Simulation summary

formula & symmetry & system & theory & remark & result & experimental value \\
\hline
Fe5Co4Ni & P4/m, #83 & - & MACE-MPA-0 (machine-learned potential) & - & cell volume per atom 11.7 Å³/atom & - \\
Pb3SiO & Pm-3m & - & revTPSS & - & cell volume per atom 24.1 Å³/atom & - \\
LuScNb2Si2 & P4mm, #99 & - & HSE03 & - & electronic density of states near the Fermi level (within about 0.4 eV) 0.668 states/eV per atom & - \\
Sr5CaHg4 & P4/mmm, #123 & - & r²SCAN & - & electronic density of states near the Fermi level (within about 0.2 eV) 0.724 states/eV per atom & - \\
Hf6P3Se4S2 & C2/m, #12 & - & r2SCAN+D3(BJ) & - & formation enthalpy -1.57 eV atom⁻¹ & - \\
Al2B2P3As & P3m1, #156 & - & HSE06 & - & bulk modulus B_0 108 GPa & - \\
InAl3As3P & Amm2, #38 & - & HSE06+BSE & - & median photon energy of the optical transitions 4.300 eV & - \\
RuAu2O2F4 & C2/m, #12 & - & PBEsol & - & D_calc 7.130 g/cc; average nearest-neighbor distance ⟨d_NN⟩ 1.889 Å; a-axis lattice constant 11.85 Å; cell length b 5.119 Å; length of lattice vector c 5.011 Å; interaxial angle β in the conventional cell 112.5 deg & - \\
SiO2 & Cc, #9 & -0.75% (001) biaxial strain & MACE-MPA-0 (machine-learned potential) & - & cell volume per atom 15.6 Å³/atom & unstrained SiO2 (Cc): volume 14.74 Å³/atom (diffraction) \\
Pt3In2 & P63/mmc, #194 & under uniaxial strain of -2% in the [1-100] direction & PET-OMat-S (machine-learned potential) & - & energy difference ΔE with respect to the unstrained lattice 4.384 meV per atom; stress along the uniaxial loading direction (positive for tension) -3.629 GPa & - \\
NiF2 & Pa-3, #205 & cell parameters taken from PdF2 & BEEF-vdW & - & maximum local spin moment 1.726 μB & unstrained NiF2 (rutile, P42/mnm): ordered moment 2 μB (for Ni) \\
FeCoNi4 & P21/m, #11 & - & PET-OMat-S (machine-learned potential) & - & cell volume per atom 10.9 Å³/atom & - \\
Cd4PbTe5 & R-3m, #166 & - & r²SCAN & doubtful & electronic density of states near the Fermi level (within about 0.2 eV) 0.236 states/eV per atom & - \\
L12 FePt3 & Pm-3m, #221 & - & PBEsol & not the ground state & electronic density of states near the Fermi level (within about 0.2 eV) 1.201 states/eV per atom; mean Fermi speed 3.058 10⁵ m/s; spin polarization around the Fermi energy -42.82 %; maximum local spin moment 3.197 μB; magnetocrystalline anisotropy energy (positive for an easy axis) 0.000 meV per atom; magnetocrystalline anisotropy energy density (positive for an easy axis) 0.000 MJ/m³ & ordered moment 3.3 μB (Cu3Au type, for Fe, 0 K, saturation moment); FePt3 (chemically disordered, Fm-3m): magnetic anisotropy constant 0.006 MJ/m³ (film, uniaxial Ku, disordered by ion irradiation) \\
NaLi2LuP2 & P-3m1, #164 & - & r²SCAN & - & formation enthalpy -1.05 eV atom⁻¹ & - \\
NiPdSi2 & P4mm, #99 & - & MACE-MPA-0 (machine-learned potential) & - & minimum optical phonon frequency ω_min at the Γ point (imaginary modes negative) 123.8 cm^-1 & - \\
Co4Al3Si & P4/mmm & at 2.5 GPa & r²SCAN & - & total magnetic moment per atom 0.20 Bohr magnetons per atom & - \\
Rb2InBiBr6 & Fm-3m, #225 & cell parameters taken from Rb2InBiI6 & MGGAC & - & computed band gap 2.36 eV & - \\
TaPt2Ni & I4/mmm, #139 & under uniaxial strain of +1% in the [001] direction & EAM (force field) & doubtful: it relaxed to a cell whose proportions differ from the given one's by over 8% & cell volume per atom 14.5 Å³/atom & - \\
Ba2NiAl & R3m, #160 & cell parameters taken from Ba2PtAl & HISS & - & computed band gap 0.00 eV & - \\
Fe13Co2 & C2/m, #12 & - & EAM (force field) & without LO-TO splitting & highest Γ-point phonon frequency 309 cm^-1 & - \\
Ni3Au2Zn3 & P-4m2, #115 & under uniaxial strain of -1.5% in the [001] direction & CHGNet 0.3.0 (machine-learned potential) & - & cell volume per atom 13.8 Å³/atom & - \\
Ca5Ga4Pb & P4/mmm, #123 & - & r2SCAN+rVV10 & - & electronic density of states near the Fermi level (within about 0.2 eV) 0.381 states/eV per atom & - \\
Ti4AlN3 & P63/mmc & +2% biaxial strain in the (10-10) plane & optPBE-vdW & - & energy difference ΔE with respect to the unstrained lattice 11.16 meV per atom; average of the two in-plane principal stresses (tension taken as positive) 7.710 GPa & - \\
Zr2Co2Li & Immm, #71 & under uniaxial strain of -3% in the [010] direction & PBEsol & doubtful: the average over energy may be far from the value at the Fermi level itself, and can even change the other way & electronic density of states near the Fermi level (within about 0.2 eV) 0.825 states/eV per atom & - \\
CdPtSi & Pnma & on the lattice of MgPtSi & TM & - & electronic density of states near the Fermi level (within about 0.4 eV) 0.314 states/eV per atom & - \\
Co3CuIn4 & P3m1, #156 & - & r2SCAN+rVV10 & - & cell volume per atom 17.5 Å³/atom & - \\
ilmenite NiTiO3 & - & - & HLE17 & - & hole effective mass m_h* harmonically averaged over directions 1.621 m0; maximum local spin moment 1.582 μB & ordered moment 2.25 μB (for Ni) \\
BaIrGa2 & R-3m, #166 & - & PBEsol & - & formation enthalpy -0.48 eV atom⁻¹ & - \\
ZrTiSi4 & P-1 & +3% shear strain between [100] and [010] & N12-SX & - & computed band gap 0.00 eV & - \\
HfZrMoTiO8 & P222, #16 & under uniaxial strain of +0.8% in the [010] direction & HSE06 & - & total magnetic moment per atom 0.17 Bohr magnetons per atom & - \\
HfZrTi2As2 & Cmmm, #65 & - & MACE-MPA-0 (machine-learned potential) & - & formation enthalpy -0.94 eV atom⁻¹ & - \\